Computed values

1. WMo3S8 [Pmm2]: LDA (remark: doubtful: it includes the strain energy of another functional's geometry) E_form -1.1 eV/atom
2. Si2GeSn [Cm], +0.5% biaxial strain in the (001) plane: PBE density of states within about 0.4 eV of the Fermi energy 0.087 states/eV per atom, energy relative to the unstrained structure 0.583 meV/atom, ⟨σ∥⟩ (tension positive) 0.755 GPa
3. monoclinic Sc3CoBC3 [Cm]: SevenNet-0 (machine-learned potential) E_form -0.6 eV/atom
4. tetragonal AgPbAs [P42/mmc], under an applied pressure of 6 GPa: PBEsol calculated band-gap energy 0.0 eV
5. tetragonal LuIn2Ga [P4/mmm]: SevenNet-0 (machine-learned potential) Voigt–Reuss–Hill shear modulus 11.11 GPa, VRH-averaged elastic modulus E 31.16 GPa, elastic stiffness c11 68.25 GPa, elastic stiffness c12 47.30 GPa, elastic stiffness c13 50.30 GPa, elastic stiffness c33 53.53 GPa
6. In2GaN3 [P3m1]: PBEsol Voigt–Reuss–Hill shear modulus 60.87 GPa, VRH-averaged elastic modulus E 160.3 GPa, elastic stiffness c11 239.2 GPa, elastic stiffness c12 100.3 GPa, elastic stiffness c13 85.97 GPa, elastic stiffness c33 291.2 GPa
7. wurtzite AlP [P63mc], at 8 GPa: B3PW91 calculated direct band gap 4.026 eV; vs experimental value: AlP (zincblende, F-43m) at ambient pressure: smallest direct gap 3.58 eV (300 K)
8. Pb2OF2 [Cmmm]: PBEsol harmonic average of the effective mass of holes over crystal directions 0.730 m0
9. zinc-blende ZnS [F-43m], +2% isotropic strain within the (001) plane: LDA (remark: without LO-TO splitting) highest-frequency Γ mode without LO–TO splitting 286 cm-1; vs experimental value: unstrained ZnS (F-43m): highest zone-centre phonon 276.9 cm⁻¹ (inelastic neutron scattering at room temperature)
10. cubic CsCdBr3 [Pm-3m], keeping the CsPbBr3 lattice: MACE-MPA-0 (machine-learned potential) Voigt–Reuss–Hill shear modulus 3.32 GPa, VRH-averaged elastic modulus E 8.94 GPa, elastic stiffness c11 10.69 GPa, elastic stiffness c12 9.34 GPa, elastic stiffness c44 8.10 GPa, ν (Hill average) 0.348; vs experimental value: unstrained CsCdBr3 (P63/mmc): shear modulus 7.7 GPa (G66, approximate)
11. GeSc3SbSe7 [P3m1]: rVV10 bulk modulus 39 GPa
12. Sb3Al3PAs5 [P3m1]: LDA E_form 0.0 eV/atom
13. monoclinic Sr3Nb2S7 [C2/m], under an applied pressure of 2 GPa: PBEsol (remark: doubtful) density of states within about 0.4 eV of the Fermi energy 0.266 states/eV per atom
14. trigonal Ga2AlN3 [P3m1], -0.75% isotropic strain within the (0001) plane: PBEsol V/N 11 Å³/atom
15. orthorhombic TiVSi2 [Pmm2]: r2SCAN calculated band-gap energy 0.0 eV
16. Ruddlesden-Popper Ba2SnO4 [I4/mmm], -1.5% biaxial strain in the (110) plane: PBEsol static dielectric constant 19
17. cubic BaZrO3, +4.5% isotropic strain within the (001) plane: rigid-ion Morse (force field) (remark: without LO-TO splitting) highest-frequency Γ mode without LO–TO splitting 891 cm-1; vs experimental value: unstrained BaZrO3 (cubic perovskite, Pm-3m): highest zone-centre phonon 516 cm⁻¹ (single crystal, infrared reflectivity with Kramers-Kronig analysis)
18. orthorhombic SrHgPBr [Pmm2]: MACE-MPA-0+D3(BJ) (machine-learned potential) bulk modulus 31 GPa
19. orthorhombic HfSnO4 [Cmmm], under biaxial strain of +3% in the (001) plane, other dimensions fixed: LDA calculated band-gap energy 1.9 eV
20. trigonal WMo3Se2Te6 [P3m1], -1.5% [1-100] uniaxial strain: rev-vdW-DF2 strain averaged over the two transverse directions 0.310 %
21. cubic Laves phase CaPd2, under an applied pressure of 3 GPa: PBE (remark: without LO-TO splitting) highest-frequency Γ mode without LO–TO splitting 256 cm-1
22. monoclinic CuInW2O8 [C2/c], -0.5% isotropic strain within the (001) plane: PBEsol energy relative to the unstrained structure 0.449 meV/atom, ⟨σ∥⟩ (tension positive) -0.999 GPa
23. WNb3 [P2/m]: PET-OMat-S (machine-learned potential) V/N 18 Å³/atom
24. Ti2CN [P-3m1], +0.75% uniaxial strain along [0001]: PBE calculated band-gap energy 0.0 eV
25. tetragonal Pb2LaNbO6 [P4/mmm]: MACE-MPA-0 (machine-learned potential) V/N 16 Å³/atom
26. La2ScFeO6 [P-6m2], on the lattice of La2ScAlO6: PBE density of states within about 0.2 eV of the Fermi energy 0.267 states/eV per atom, spin polarization around the Fermi energy 16.87 %, highest spin magnetic moment among all atomic sites 3.179 Bohr magnetons
27. monoclinic GeSO3 [P21/m]: LDA calculated band-gap energy 3.1 eV
28. SnO [C2/m]: LDA V/N 17 Å³/atom; vs experimental value: SnO (P4/nmm): volume 17.48 Å³/atom (diffraction)
29. trigonal Pb2ZnI6 [P3m1]: PBE+D3(BJ) theoretical density 6.092 g/cm³, nearest-neighbor distance averaged over all atoms 3.113 Å, lattice parameter a 4.310 Å, average of the 6 shortest interatomic distances from the Zn site 2.925 Å
30. rhombohedral Ge3Ga2Te6 [R3m], +1% isotropic strain within the (0001) plane: vdW-DF-cx V/N 28 Å³/atom
31. tetragonal ScYN2 [P4/mmm]: r2SCAN elastic-constant Debye temperature TD 734.8 K
32. tetragonal LaFeSi [P4/nmm], -1% [110] uniaxial strain: PBE density of states within about 0.2 eV of the Fermi energy 0.963 states/eV per atom, energy relative to the unstrained structure 1.151 meV/atom, uniaxial stress (tension positive) -1.695 GPa